1. SrZn2F6 (No. 162): r2SCAN rigidity modulus 26 GPa, Young's modulus 71 GPa
2. W2NiPt3 (No. 25): r2SCAN rigidity modulus 134 GPa, Young's modulus 350 GPa
3. Ag7Au11In2 (No. 164): r2SCAN rigidity modulus 24 GPa, Young's modulus 67 GPa
4. La4Bi2O (No. 139): r²SCAN+rVV10 rigidity modulus 30 GPa, Young's modulus 78 GPa
5. Ni3Ti-type HfPt3: r2SCAN rigidity modulus 114 GPa, Young's modulus 296 GPa
6. Li2S2O7 (No. 62): r2SCAN rigidity modulus 22 GPa, Young's modulus 55 GPa
7. GdBi11O12(CO3)(SO3)5 (P1): r2SCAN rigidity modulus 30 GPa, Young's modulus 76 GPa
8. HfTa3Ge4Sb3Te (No. 99): r2SCAN rigidity modulus 80 GPa, Young's modulus 198 GPa
9. La4Ga3Si3ClF (No. 160): r²SCAN+rVV10 rigidity modulus 44 GPa, Young's modulus 108 GPa
10. BiAs3O6 (No. 62): r²SCAN+rVV10 rigidity modulus 14 GPa, Young's modulus 33 GPa
11. Zn3BeAl8O16 (No. 115): r2SCAN rigidity modulus 116 GPa, Young's modulus 296 GPa
12. Li2Pt2In (R-3m): r²SCAN+rVV10 rigidity modulus 23 GPa, Young's modulus 64 GPa
13. CsCl-type HfRh: r2SCAN rigidity modulus 20 GPa, Young's modulus 58 GPa
14. ordered Hf0.2Ti0.8N (No. 194): r2SCAN rigidity modulus 192 GPa, Young's modulus 472 GPa; vs experiment: Hf0.2Ti0.8N (alloy, Fm-3m): Young's modulus 447 GPa (film, Berkovich nanoindentation)
15. BaLaAlO4 (P212121): r2SCAN rigidity modulus 56 GPa, Young's modulus 144 GPa
16. La3CoGa2 (No. 123): r2SCAN rigidity modulus 28 GPa, Young's modulus 73 GPa
17. Ca2Cu6Pt7AuO24 (P-1): r²SCAN+U rigidity modulus 78 GPa, Young's modulus 208 GPa
18. Ta2NbTe2 (I4/mmm): r²SCAN+rVV10 rigidity modulus 33 GPa, Young's modulus 85 GPa
19. Bi3Rh3O11 (No. 201): r2SCAN rigidity modulus 66 GPa, Young's modulus 174 GPa
20. Cu2HgSiTe3Se (No. 8): r²SCAN+rVV10 rigidity modulus 24 GPa, Young's modulus 63 GPa
21. Cs2K2MgIn2As4 (No. 49): r2SCAN rigidity modulus 9 GPa, Young's modulus 24 GPa
22. Sr2LaO3 (No. 139): r²SCAN+rVV10 rigidity modulus 62 GPa, Young's modulus 158 GPa
23. NbTeSeBr2 (No. 2): r²SCAN+D4 rigidity modulus 13 GPa, Young's modulus 33 GPa
24. IrSiS (No. 14): r²SCAN+rVV10 rigidity modulus 104 GPa, Young's modulus 261 GPa
25. NaBa2CoN3 (No. 11): r2SCAN rigidity modulus 13 GPa, Young's modulus 35 GPa
26. Y3RhSn2 (No. 62): r2SCAN rigidity modulus 34 GPa, Young's modulus 88 GPa
27. RaTe (radium telluride) (No. 225): r²SCAN+rVV10 rigidity modulus 17 GPa, Young's modulus 43 GPa
28. MgPt3TlSb (P63/mmc): r²SCAN+rVV10 rigidity modulus 50 GPa, Young's modulus 134 GPa
29. B2AsP (No. 65): r²SCAN+rVV10 rigidity modulus 119 GPa, Young's modulus 279 GPa
30. CsRh40Te8 (No. 123): r²SCAN+rVV10 rigidity modulus 37 GPa, Young's modulus 87 GPa
31. Ir3CuAl4 (Im-3m): r2SCAN rigidity modulus 77 GPa, Young's modulus 208 GPa
32. LiLaO2 (No. 14): r2SCAN rigidity modulus 53 GPa, Young's modulus 136 GPa